{"compound": "Nb4CN2", "space_group": "I4/mmm", "method": "DFT (r2SCAN)", "average volume per atom [Å³ per atom]": 12.2}
{"compound": "BaZnP2Se6", "space_group": "P21", "method": "DFT-PBEsol", "average volume per atom [Å³ per atom]": 27.8}
{"compound": "Mg2Rh2B", "space_group": "Cmmm", "method": "DFT (r2SCAN)", "average volume per atom [Å³ per atom]": 14.2}
{"compound": "KVTeO6", "space_group": "Cc", "method": "r²SCAN+U", "average volume per atom [Å³ per atom]": 13.9}
{"compound": "MgAl3ON3", "space_group": "Pmn21", "method": "hybrid DFT (HSE06)", "average volume per atom [Å³ per atom]": 10.8}
{"compound": "Cu3Sn", "space_group": "I4/mmm", "method": "DFT (r2SCAN)", "average volume per atom [Å³ per atom]": 14.0, "lab value": "Cu3Sn (Cmcm): volume 14.29 Å³/atom (293 K, diffraction)"}
{"compound": "Al3SiCN3", "space_group": "Pmn21", "method": "DFT (r2SCAN)", "average volume per atom [Å³ per atom]": 10.4}
{"compound": "LaTiAsO6", "space_group": "P6322", "method": "r²SCAN+U", "average volume per atom [Å³ per atom]": 12.7}
{"compound": "CaLa2Te4", "space_group": "I-42d", "method": "r²SCAN+rVV10", "average volume per atom [Å³ per atom]": 32.1}
{"compound": "Ti3Rh2SnO", "space_group": "Fd-3m", "method": "DFT-PBEsol", "average volume per atom [Å³ per atom]": 14.1}
{"compound": "WBO3", "space_group": "P6322", "method": "r²SCAN+U", "average volume per atom [Å³ per atom]": 10.4}
{"compound": "CrVO4-type VPO4", "space_group": "Cmcm", "method": "DFT (r2SCAN)", "average volume per atom [Å³ per atom]": 10.7, "lab value": "volume 10.65 Å³/atom (diffraction)"}
{"compound": "TlIO3", "space_group": "R3m", "method": "DFT (r2SCAN)", "average volume per atom [Å³ per atom]": 18.6}
{"compound": "MnZrCl4", "space_group": "P3m1", "method": "r²SCAN+U+rVV10", "average volume per atom [Å³ per atom]": 21.9}
{"compound": "ZrSnO3", "space_group": "R-3", "method": "HSE06+D3", "average volume per atom [Å³ per atom]": 16.6}
{"compound": "Ta2O3F3", "space_group": "C2/c", "method": "DFT (r2SCAN)", "average volume per atom [Å³ per atom]": 15.5}